With HSE06 hybrid DFT, we obtain for an atomically thin sheet of Sc2SeTe2 (uniaxial strain εyy = +2%, y in-plane and ⊥ shortest lattice vector) a theoretical minimum vertical band gap of 1.944 eV.
With DFT (PBE), we obtain for Ge2As2STe4 (space group Cm, monoclinic) a theoretical minimum vertical band gap of 0.184 eV.
With DFT (PBE), we obtain for an atomically thin sheet of gallium(II) sulfide (+1.2% equibiaxial in-plane strain) a theoretical minimum vertical band gap of 2.023 eV.
With PBE0@PBE, we obtain for NbTaLiAgO6 (space group R3, rhombohedral) ([0001] axis strained uniaxially by +2%) a theoretical minimum vertical band gap of 5.051 eV.
Calculations on Zr2N2O (space group P21/m, monoclinic) (+3% (001) biaxial strain, out-of-plane dimension fixed) with PBE0@PBE yield a theoretical minimum vertical band gap of 3.397 eV.
With r2SCAN meta-GGA, we obtain for Cd2ZnMg3S3Se3 (space group Cm, monoclinic) ([010] axis strained uniaxially by +3%) a theoretical minimum vertical band gap of 2.135 eV.
With HSE06 hybrid DFT, we obtain for an atomically thin sheet of PtZrSe4 a theoretical minimum vertical band gap of 1.115 eV.
Experiment gives In0.2Ga0.8As (alloy, F-43m) a band gap of 1.13 eV (film, 300 K, direct, epitaxial single crystal on (100) GaAs, n = 1e17 to 1e18 cm-3, electroreflectance). Calculations on ordered In0.2Ga0.8As (space group Imm2, orthorhombic) with DFT-LDA (remark: doubtful: the gap is so narrow that the bands may be crossed or inverted) yield a theoretical minimum vertical band gap of 0.122 eV.
Calculations on an atomically thin sheet of ScSbTe3 with r2SCAN meta-GGA yield a theoretical minimum vertical band gap of 1.178 eV.
With r2SCAN meta-GGA, we obtain for Na4TiP2O9 (space group Cmme) (+1% uniaxial strain along [001]) a theoretical minimum vertical band gap of 3.278 eV.
In the lab, GaSb (P63mc) shows a band gap of 0.84 eV (nanostructure, monochromated valence EELS onset). With DFT (PBEsol), we obtain for wurtzite gallium antimonide (space group P63mc, hexagonal) (2 GPa) (remark: doubtful: the gap is so narrow that the bands may be crossed or inverted) a theoretical minimum vertical band gap of 0.137 eV.
When TlBiS2 (R-3m) is measured, the band gap is 0.4 eV. With DFT (PBE), we obtain for thallium bismuth sulfide (space group R-3m, rhombohedral) a theoretical minimum vertical band gap of 0.441 eV.